DFT results

Crystal  Symmetry  System  Method  Remark  Result  measured
In2AlGaO6  R3, #146  -  LDA  doubtful  directionally averaged hole effective mass (harmonic mean) 2.638 m_0  -
HfVO4  Cmmm  (100) surface, 13.1 Å film  PBEsol  doubtful  electron work function 6.08 eV  -
As2Se3 (arsenic(III) selenide)  C2/m, #12  freestanding sheet, thickness of 2 layers  HSE03  doubtful: the step to a band edge, which was taken from another method's bands, may not hold here  VBM depth below vacuum 5.47 eV  -
SnF4 (stannic fluoride)  I4/mmm, #139  freestanding sheet, thickness of 3 layers  PET-MAD-S 1.6+D3(BJ) (machine-learned potential)  -  cleavage energy Ecl 0.51 J/m²  -
Bi2InSbTe6  -  sheet  HSE06@PBE  doubtful  electron affinity 4.74 eV  -
MgZn3O4  R-3m  (11-20) surface, 4.6 Å film  PET-OMAD-S (machine-learned potential)  -  surface energy 1.85 J/m²  -
Fe (elemental iron)  Fd-3m, #227  (001) facet, 6.1 Å slab  PBE  -  nearest-neighbor distance averaged over all atoms 2.373 Å; height difference between the highest and lowest nuclei in the film 4.997 Å; shortest interatomic distance 2.184 Å  -
Sr2TiRuO6  P4/mmm  Sc substituting for Sr, 1 in 8  PBE  doubtful  DOS within ~0.4 eV of EF 0.428 states/eV per atom  -
ordered Ge0.5Si2.5N4  Pm, #6  -  HSE06@PBE  -  computed largest energy gap near the Fermi level 5.744 eV; computed occupied-unoccupied gap 5.744 eV  -
In3P2Sb  P2, #3  neutral indium self-interstitial (In_i), 24 atoms per supercell  r²SCAN  -  largest displacement of a host atom 0.391 Å  -
anti-ThCr2Si2-type La2BiO2  -  neutral hydrogen interstitial (H_i), 25-atom supercell, elemental reference states  SCAN  doubtful: it includes the strain energy of another functional's geometry  ΔEf 0.41 eV  -
byströmite (magnesium antimonate)  -  (100) facet, 9.4 Å slab  r²SCAN+D4  -  VBM depth below vacuum 8.59 eV  -
Y3Si2F  P-4m2  neutral Si vacancy, 24-atom cell, from the pure elements  PBE  doubtful: it includes the strain energy of another functional's geometry  ΔEf 0.79 eV  -
ScInN2  P3m1  -  GW (G0W0 from PBEsol)  -  computed bandgap 2.00 eV  -
BaCr2As2  I4/mmm  (101) surface, 3.8 Å film  PBEsol  not the ground state; doubtful  electron work function 3.92 eV  -
Ga2S2Te  I41md, #109  neutral lithium interstitial (Li_i), 30-atom supercell, elemental reference states  PBE+D3(BJ)  -  ΔEf -0.34 eV  -
WMo2S6  Cm, #8  freestanding sheet, thickness of 2 layers  SevenNet-l3i5+D3(BJ) (machine-learned potential)  -  cleavage energy Ecl 0.56 J/m²  -
MnGeCl6  R3, #146  -  LDA  -  magnetic moment per atom 0.62 μ_B/atom  -
NiAg3  -  film with its surfaces parallel to the (111) planes, approximately 9 Å thick, with Pt on the outermost Ag sites  PBEsol  -  nearest-neighbor distance averaged over all atoms 2.660 Å; thickness d from the bottommost to the topmost atom 6.709 Å; nearest-neighbor distance between a substituted site and the rest of the film 2.587 Å  -
LaGe2NbO8  I-4m2  -  HSEsol  -  computed bandgap 3.97 eV  -
PtNiSi2  -  film with its surfaces parallel to the (110) planes, approximately 9 Å thick, with Co on the outermost Ni sites  PBE  -  computed bandgap 0.00 eV  -
Ru2Cl3Br3  Amm2  neutral ruthenium-on-chlorine antisite (site 1 of 2), 32-atom cell  rev-vdW-DF2  -  average outward displacement of the defect's nearest neighbors -0.368 Å; largest displacement of a host atom 0.789 Å  -
GaAlPAs  P3m1, #156  -  r²SCAN  -  lattice constant a 3.927 Å; c-axis lattice parameter 12.92 Å  -
ordered In0.6Al0.4P  Imm2, #44  neutral copper interstitial (Cu_i), 30-atom supercell, elemental reference states  MACE-MPA-0 (machine-learned potential)  -  ΔEf 1.25 eV  -
rock salt rubidium bromide  -  (110) facet, 12.4 Å slab  PBE0@PBE  -  electron affinity 1.12 eV  -
ordered Na0.5Li0.5Cl  R-3m, #166  (11-20) facet, 7.5 Å slab  HSE06@PBE  -  computed bandgap 6.06 eV  -
BaSeS  Cc  -  PET-OMat-S (machine-learned potential)  -  Voigt–Reuss–Hill shear modulus 11.52 GPa; Hill Young's modulus EH 30.73 GPa  -
hexagonal GST225  -  silicon dopant on an antimony site (SiSb), 1 of 8 replaced  PBE  -  computed largest energy gap near the Fermi level 0.275 eV; computed occupied-unoccupied gap 0.000 eV  undoped Ge2Sb2Te5 (hexagonal, P-3m1): optical gap = 0.5 eV
SiO2 (silicon(IV) oxide)  -  film with its surfaces parallel to the (110) planes, approximately 11 Å thick, with Se on the outermost O sites  r²SCAN  -  computed Eg (direct) 3.056 eV  -
Sn2Ge5C  Pm  -  AM05  -  formation enthalpy 0.54 eV per atom  -
FeCoNi  I4mm, #107  -  LDA  -  magnetic moment per atom 1.60 μ_B/atom  Fe0.333Co0.333Ni0.333 (alloy, Fm-3m): saturation moment per atom = 1.702 μB (5 K, SQUID magnetometry)
rutile SnO2  P42/mnm  (001) surface, 8.0 Å film  r²SCAN  -  surface energy 2.24 J/m²  -